Calculated properties

Within MACE-MPA-0 (machine-learned potential), hexagonal WC in No. 194 is found to have a mean atomic volume of 10.3 Å^3/atom. In experiments on WC (P-6m2), the volume is 10.32 Å³/atom (diffraction).